Task: estimate the PBEsol, Reuss's bound at 300 K result for perovskite-type BNdRh3.
Answer: PBEsol-calculated K_Reuss at 300 K 186 GPa

Task: estimate the PBEsol, Reuss's bound at 300 K result for Zr3Nb6Ge2C7 (space group R-3m).
Answer: PBEsol-calculated K_Reuss at 300 K 225.4 GPa

Task: estimate the PBEsol, Reuss's bound at 300 K result for the thorium palladium germanide Th2Pd3Ge4 (space group Amm2).
Answer: PBEsol-calculated K_Reuss at 300 K 128.5 GPa

Task: estimate the PBEsol, Reuss's bound at 300 K result for Be2C2Si (space group P4_2/nmc).
Answer: PBEsol-calculated K_Reuss at 300 K 188.8 GPa

Q: What does PBEsol, Reuss's bound at 300 K give for the lanthanum thallium germanide La3Tl4Ge (space group I4/mcm)?
A: The PBEsol-calculated K_Reuss at 300 K is 55 GPa.

Q: What does PBEsol, Reuss's bound at 300 K give for the lanthanum rhenium silicide LaRe2Si2 (space group Imma)?
A: The PBEsol-calculated K_Reuss at 300 K is 146 GPa.

Q: What does PBEsol, Reuss's bound at 300 K give for the lanthanum indium germanide La3In4Ge (space group I4/mcm)?
A: The PBEsol-calculated K_Reuss at 300 K is 57.1 GPa.

Q: What does PBEsol, Reuss's bound at 300 K give for OsBeGe (space group I4mm)?
A: The PBEsol-calculated K_Reuss at 300 K is 220.7 GPa.

Task: estimate the PBEsol, Reuss's bound at 300 K result for the ruthenium manganese antimonide Ru2MnSb (space group Fm-3m).
Answer: PBEsol-calculated K_Reuss at 300 K 215.8 GPa

Q: What does PBEsol, Reuss's bound at 300 K give for DyBO3 (space group R-3c)?
A: The PBEsol-calculated K_Reuss at 300 K is 142 GPa.

Q: What does PBEsol, Reuss's bound at 300 K give for intermetallic Er3Tl (space group Pm-3m)?
A: The PBEsol-calculated K_Reuss at 300 K is 53 GPa.

Q: What does PBEsol, Reuss's bound at 300 K give for cubic antiperovskite copper palladium nitride?
A: The PBEsol-calculated K_Reuss at 300 K is 181 GPa.

Task: estimate the PBEsol, Reuss's bound at 300 K result for beryllium sulfide (space group Pm-3n).
Answer: PBEsol-calculated K_Reuss at 300 K 72.4 GPa
Measurements on BeS (F-43m) find a bulk modulus of 105 GPa.

Task: estimate the PBEsol, Reuss's bound at 300 K result for B2Nb4SSn (space group P-6m2).
Answer: PBEsol-calculated K_Reuss at 300 K 173 GPa

Task: estimate the PBEsol, Reuss's bound at 300 K result for the strontium palladium silicide SrPd2Si2 (space group I4/mmm).
Answer: PBEsol-calculated K_Reuss at 300 K 97 GPa

Task: estimate the PBEsol, Reuss's bound at 300 K result for niobium tin carbide MAX phase (space group P6_3/mmc).
Answer: PBEsol-calculated K_Reuss at 300 K 171 GPa
Experimentally, it has a bulk modulus of 180 GPa (211 MAX phase, hexagonal, powder, 300 K, high-pressure synchrotron XRD in DAC).

Task: estimate the PBEsol, Reuss's bound at 300 K result for BaAu4Cd2 (space group I4/mmm).
Answer: PBEsol-calculated K_Reuss at 300 K 78.5 GPa

Task: estimate the PBEsol, Reuss's bound at 300 K result for the praseodymium osmium iridium boride PrOsIrB2 (space group Fdd2).
Answer: PBEsol-calculated K_Reuss at 300 K 200 GPa

Task: estimate the PBEsol, Reuss's bound at 300 K result for erbium phosphate (space group I4_1/amd).
Answer: PBEsol-calculated K_Reuss at 300 K 147 GPa
When ErPO4 (I41/amd) is measured, the bulk modulus is 168 GPa.

Q: What does PBEsol, Reuss's bound at 300 K give for intermetallic LuNi2In (space group Fm-3m)?
A: The PBEsol-calculated K_Reuss at 300 K is 119.1 GPa.

Q: What does PBEsol, Reuss's bound at 300 K give for the yttrium beryllium aluminum phosphide YBe4Al4P8 (space group P-3m1)?
A: The PBEsol-calculated K_Reuss at 300 K is 85.3 GPa.

Q: What does PBEsol, Reuss's bound at 300 K give for intermetallic AgZnAl (space group Ama2)?
A: The PBEsol-calculated K_Reuss at 300 K is 89 GPa.

Q: What does PBEsol, Reuss's bound at 300 K give for the calcium gold lead arsenide Ca3Au3PbAs2 (space group P-62m)?
A: The PBEsol-calculated K_Reuss at 300 K is 65 GPa.

Task: estimate the PBEsol, Reuss's bound at 300 K result for CNb5Si3 Nowotny phase.
Answer: PBEsol-calculated K_Reuss at 300 K 207 GPa

Task: estimate the PBEsol, Reuss's bound at 300 K result for B2C2Ho (space group P4/mbm).
Answer: PBEsol-calculated K_Reuss at 300 K 160 GPa

Q: What does PBEsol, Reuss's bound at 300 K give for In4Sb3Te (space group P-43m)?
A: The PBEsol-calculated K_Reuss at 300 K is 36.6 GPa.

Task: estimate the PBEsol, Reuss's bound at 300 K result for ZrGe (space group Fm-3m).
Answer: PBEsol-calculated K_Reuss at 300 K 116 GPa

Task: estimate the PBEsol, Reuss's bound at 300 K result for Mg2TiIr5B2 (space group P4/mbm).
Answer: PBEsol-calculated K_Reuss at 300 K 229.5 GPa

Task: estimate the PBEsol, Reuss's bound at 300 K result for intermetallic YbAg2 (space group Imma).
Answer: PBEsol-calculated K_Reuss at 300 K 61 GPa

Q: What does PBEsol, Reuss's bound at 300 K give for the magnesium palladium tin boride MgPd6SnB (space group F-43m)?
A: The PBEsol-calculated K_Reuss at 300 K is 158.6 GPa.

Q: What does PBEsol, Reuss's bound at 300 K give for intermetallic ZrTi2 (space group P6/mmm)?
A: The PBEsol-calculated K_Reuss at 300 K is 109 GPa.

Task: estimate the PBEsol, Reuss's bound at 300 K result for the strontium europium titanium oxide SrEuTi2O5 (space group P4/mmm).
Answer: PBEsol-calculated K_Reuss at 300 K 136 GPa